eta′-Cu6Sn5 by r2SCAN+rVV10 => bulk modulus B0 99 GPa; vs observed: bulk modulus 84.4 GPa (ultrasonic pulse-echo)
V2Sb2O7 (P21/c) by r2SCAN+U => bulk modulus B0 49 GPa
Li6Ba8Mg2NF23 (Imm2) by r2SCAN => bulk modulus B0 75 GPa
CaLuYO4 (Pnma) by r2SCAN => bulk modulus B0 143 GPa
CaBAsO5 (P31) by r2SCAN => bulk modulus B0 103 GPa
Zn3Ga4Ge6N14 (P3) by r2SCAN => bulk modulus B0 172 GPa
Mo3O8 (P21) by r2SCAN+U => bulk modulus B0 96 GPa
Ni2RuPt (P4/mmm) by r2SCAN => bulk modulus B0 225 GPa
SrY2Sc2Si2S (P4/nmm) by r2SCAN => bulk modulus B0 68 GPa
KLa4Te5 (R-3m) by r2SCAN+rVV10 => bulk modulus B0 43 GPa
LiHf2S4 (Fd-3m) by r2SCAN+rVV10 => bulk modulus B0 68 GPa
Ag8Ru8O27 (P-4m2) by r2SCAN => bulk modulus B0 145 GPa
Y5Ta2O12 (C2/m) by r2SCAN => bulk modulus B0 165 GPa
Rb2Sc5MgIr8Ge2 (I4/mmm) by r2SCAN+rVV10 => bulk modulus B0 62 GPa
VO2Br (P21/m) by r2SCAN+rVV10 => bulk modulus B0 27 GPa
ThSb3N (P21/m) by r2SCAN+rVV10 => bulk modulus B0 49 GPa